Ba2CrRuO6 in R-3m / r2SCAN meta-GGA / D_calc: 6.57 g/cc / ΔE vs. competing phases: 10 meV per atom / cohesive energy of the solid: 5.50 eV atom⁻¹
Ca3N2 (calcium nitride) in R-3c / G₀W₀@r2SCAN / minimum direct band gap Eg (G0W0 on r2SCAN): 1.94 eV / smallest vertical gap minus band gap by single-shot GW on r2SCAN orbitals: 0.08 eV [lab value: Ca3N2 (α, anti-bixbyite, Ia-3): band gap = 1.55 eV]
alpha-Sr2CrO4 in I4/mmm / r2SCANh / electronic band gap (r2SCANh hybrid meta-GGA): 1.67 eV / Eg,dir − Eg (r2SCANh): 0.02 eV [lab value: Sr2CrO4 (I4/mmm): band gap = 0.3 eV (film, in-plane optical conductivity)]
(POCl3)(Cl2) in Pc / r2SCAN+D4 / calculated electronic band gap: 3.39 eV
FeTiO3 (ferrous titanate) in P1 / r2SCAN+U / largest site-resolved magnetic moment: 3.37 Bohr magnetons / ferromagnetic stabilization energy relative to the lowest competing magnetic order: -27.8 meV per magnetic atom [lab value: FeTiO3 (ilmenite, R-3): ordered moment = 4 μB (for Fe)]
NaLuCdTe3 in R3m / HSE06 hybrid DFT / calculated electronic band gap: 1.98 eV
Sc6Ru2Al in Immm / r2SCAN meta-GGA / D_calc: 4.45 g/cc / ΔE vs. competing phases: 40 meV per atom / cohesive energy of the solid: 4.90 eV atom⁻¹ / DOS at the Fermi level: 0.75 per eV per atom
Na2La2Ti3O10 in I4/mmm / r2SCAN meta-GGA / formation energy from the elements: -3.29 eV atom⁻¹
Sc2Ni3Be14 in R-3m / DFT (PBE) / formation energy from the elements: -0.28 eV atom⁻¹
LaSnGe in Cmcm / r2SCAN meta-GGA / volume per atom: 27.6 Å³/atom
Hf2NbB4N in P63/mmc, temperature: 1600 / PET-MAD, by classical dynamics at 300 K / linear CTE at room temperature (MD, universal potential): 7.9 10⁻⁶/K
C3O3N3Cl3 (TCCA) in C2/c / HSE06+D3 / calculated electronic band gap: 5.03 eV